Simulation summary

- Cr2Mn (Cmcm), -0.8% biaxial strain in the (010) plane: r²SCAN lattice constant a 2.785 Å, lattice constant b 11.96 Å, lattice constant c 3.944 Å, density 8.037 g/cm³, mean distance to the nearest neighbour 2.401 Å, shortest distance from Mn to its first shell of neighbours 2.414 Å
- ordered Cu2CdSi0.5Ge0.5S4 (No. 6): HSE lattice constant a 6.296 Å, lattice constant b 7.689 Å, lattice constant c 6.548 Å, density 4.380 g/cm³, mean distance to the nearest neighbour 2.263 Å, β of the conventional cell 90.08 °
- Gd2Si2O7 (No. 12), ε_biax = +0.75% in the (100) plane: GGA-PBEsol lattice constant a 6.911 Å, lattice constant b 9.152 Å, lattice constant c 4.785 Å, density 5.413 g/cm³, mean distance to the nearest neighbour 1.755 Å, shortest distance from O to its first shell of neighbours 1.634 Å; vs measured: unstrained Gd2Si2O7 (phase not stated): density 5.34 g/cm³
- BaTiN2 (No. 122): HSE lattice constant a 5.756 Å, lattice constant c 8.156 Å, density 5.241 g/cm³, mean distance to the nearest neighbour 2.128 Å
- Cu2ZnSnS4 (I-4), -1.2% biaxial strain in the (001) plane: r²SCAN lattice constant a 5.349 Å, lattice constant c 10.98 Å, density 4.644 g/cm³, mean distance to the nearest neighbour 2.315 Å, shortest distance from S to its first shell of neighbours 2.292 Å, longest distance from S to its first shell of neighbours 2.434 Å; vs measured: unstrained Cu2ZnSnS4 (kesterite, I-4): a = 5.427, c = 10.84 Å, density 4.56 g/cm³
- Fe2AlSi (P4/mmm): r²SCAN lattice constant a 2.778 Å, lattice constant c 5.579 Å, density 6.432 g/cm³, mean distance to the nearest neighbour 2.385 Å, mean distance from Si to its 8 nearest neighbours 2.360 Å
- Sc4AsSe3 (Cmmm), +1% biaxial strain in the (001) plane: r²SCAN lattice constant a 7.834 Å, lattice constant b 11.06 Å, lattice constant c 3.830 Å, density 4.921 g/cm³, mean distance to the nearest neighbour 2.704 Å, shortest distance from Se to its first shell of neighbours 2.741 Å
- WSTe (No. 160), P = 0.5 GPa: rev-vdW-DF2 lattice constant a 3.346 Å, lattice constant c 19.64 Å, density 8.983 g/cm³, mean distance to the nearest neighbour 2.533 Å, shortest distance from S to its first shell of neighbours 2.437 Å, longest distance from S to its first shell of neighbours 2.437 Å
- ScZrIr2 (No. 12): r²SCAN lattice constant a 6.274 Å, lattice constant b 7.001 Å, lattice constant c 3.137 Å, density 12.55 g/cm³, mean distance to the nearest neighbour 2.825 Å, mean distance from Zr to its 14 nearest neighbours 3.011 Å
- BaSrMgIn (No. 216): r²SCAN lattice constant a 8.412 Å, density 4.063 g/cm³, mean distance to the nearest neighbour 3.642 Å
- MgIrZn (No. 74): r²SCAN lattice constant a 4.906 Å, lattice constant b 5.530 Å, lattice constant c 6.916 Å, density 9.978 g/cm³, mean distance to the nearest neighbour 2.615 Å
- rhombohedral BaTiO3 (R3m), +0.8% biaxial strain in the (0001) plane: r²SCAN lattice constant a 5.726 Å, lattice constant c 6.980 Å, density 5.863 g/cm³, mean distance to the nearest neighbour 2.051 Å, shortest distance from Ba to its first shell of neighbours 2.779 Å, longest distance from Ba to its first shell of neighbours 2.933 Å; vs measured: unstrained BaTiO3 (P4mm): density 5.9 g/cm³; unstrained BaTiO3 (R3m): a = 5.655, c = 6.953 Å (diffraction)